HSE06@PBE run on CdZn₃O₄ in No. 8, under 12 GPa finished: computed band gap = 2.01 eV; vs experiment: CdZn3O4 (alloy, P63mc): band gap = 2.46 eV (film, near-band-edge luminescence)